rhombohedral InSbTe3 (#160) | LDA (remark: doubtful) | density of states N(E) averaged over approximately E_F ± 0.2 eV 0.198 states/eV per atom
half-Heusler AuMnSb, on the lattice of MnPtSb | PBEsol | density of states N(E) averaged over approximately E_F ± 0.2 eV 0.480 states/eV per atom | average band velocity magnitude at E_F 4.718 10⁵ m/s | spin polarisation of the electronic states near the Fermi level -41.94 % | largest single-site spin moment (m_max) 4.003 μB [observed: unstrained AuMnSb (F-43m): ordered moment = 4.2 μB (for Mn)]
Si3C (P-4m2), +1.2% biaxial strain in the (001) plane | LDA | density of states N(E) averaged over approximately E_F ± 0.2 eV 0.123 states/eV per atom | average of the two in-plane principal stresses (tension taken as positive) 2.493 GPa
HfCrN (Cmmm), +2.25% shear strain between [100] and [001] | PBE | density of states N(E) averaged over approximately E_F ± 0.2 eV 0.823 states/eV per atom | spin polarisation of the electronic states near the Fermi level 9.86 % | largest single-site spin moment (m_max) 0.771 μB | strain energy 2.156 meV per atom | τ 2.450 GPa
B2 BiIn | r2SCAN | density of states N(E) averaged over approximately E_F ± 0.2 eV 0.546 states/eV per atom | average band velocity magnitude at E_F 11.67 10⁵ m/s
Pt2ZnSn (F-43m) | r2SCAN | density of states N(E) averaged over approximately E_F ± 0.2 eV 0.456 states/eV per atom | average band velocity magnitude at E_F 7.457 10⁵ m/s
rhombohedral MoTiCN (#160) | r2SCAN | density of states N(E) averaged over approximately E_F ± 0.2 eV 0.371 states/eV per atom | average band velocity magnitude at E_F 5.443 10⁵ m/s
ZnGeSi2N4 (I-4), -3% uniaxial strain along [001], other dimensions held | optB88-vdW | density of states N(E) averaged over approximately E_F ± 0.2 eV 0.068 states/eV per atom
cubic CuKF3 (#221) | PBE | density of states N(E) averaged over approximately E_F ± 0.2 eV 0.344 states/eV per atom
tetragonal RuZrSr2O6 (#87), +1.2% biaxial strain in the (001) plane | r2SCAN | density of states N(E) averaged over approximately E_F ± 0.2 eV 0.281 states/eV per atom | spin polarisation of the electronic states near the Fermi level -100 % | largest single-site spin moment (m_max) 1.465 μB | strain energy 3.352 meV per atom | average of the two in-plane principal stresses (tension taken as positive) 3.748 GPa
V2GeSn (P3m1) | PBE | density of states N(E) averaged over approximately E_F ± 0.2 eV 1.123 states/eV per atom | average band velocity magnitude at E_F 3.023 10⁵ m/s
cubic LaSc3B (#221) | RPBE | density of states N(E) averaged over approximately E_F ± 0.2 eV 1.533 states/eV per atom
MnP-type NiSi, +2.25% shear strain between [100] and [010] | PBEsol | density of states N(E) averaged over approximately E_F ± 0.2 eV 0.286 states/eV per atom
Hf2TiMoN4 (P4mm), at 3 GPa | PBEsol | density of states N(E) averaged over approximately E_F ± 0.2 eV 0.476 states/eV per atom
trigonal MoTiS3Se (#156), on the lattice of WMoS3Se | LDA | density of states N(E) averaged over approximately E_F ± 0.2 eV 0.230 states/eV per atom
trigonal VZrHfN3 (#156), +4.5% shear strain between [11-20] and [0001] | r2SCAN (remark: doubtful) | density of states N(E) averaged over approximately E_F ± 0.2 eV 0.495 states/eV per atom | strain energy 13.07 meV per atom | τ 8.606 GPa